According to r2SCAN+rVV10, ordered GaTe₀.₂₅S₀.₇₅ (No. 156) ((0001) in-plane biaxial strain of -1.5%) has a volume of 23.2 Å³/atom.
At the LDA level, KTe₂Y (No. 166) shows a volume of 32.6 Å³/atom.
According to HISS, ZnAl₂Se₄ (zinc aluminum selenide) (No. 111) (uniaxial strain ∥ [110]: +0.75%) has a volume of 23.8 Å³/atom. As measured, unstrained ZnAl2Se4 (I-4) has a volume of 23.58 Å³/atom (diffraction).
According to GFN1-xTB (tight binding), wurtzite gallium monoarsenide has a volume of 24.1 Å³/atom. In experiments on GaAs (F-43m), the volume is 22.59 Å³/atom (diffraction).
According to r2SCAN50, AlGa₄N₃O₃ (No. 25) has a volume of 11.7 Å³/atom.
At the PBEsol level, Al₂As₂In₃P₃ (No. 44) ((001) in-plane biaxial strain of -1%) shows a volume of 24.1 Å³/atom.
At the MACE-MPA-0 (machine-learned potential) level, YScIrZn (F-43m) shows a volume of 19.5 Å³/atom.
At the PET-MAD-S 1.6 (machine-learned potential) level, Ba₆S₂SeTe₃ (No. 5) shows a volume of 38.7 Å³/atom.
At the r2SCAN level, AlBa₂Ga₃O₈ (No. 1) shows a volume of 15.6 Å³/atom.
According to r2SCAN, BeHgTe₃Zn (No. 44) has a volume of 28.6 Å³/atom.
At the HSE06 level, BaLuP₂Pd₂ (No. 164) shows a volume of 21.0 Å³/atom.
At the r2SCAN level, GaAlO2 (R-3m) (+1.2% uniaxial strain along [1-100]) shows a volume of 10.4 Å³/atom.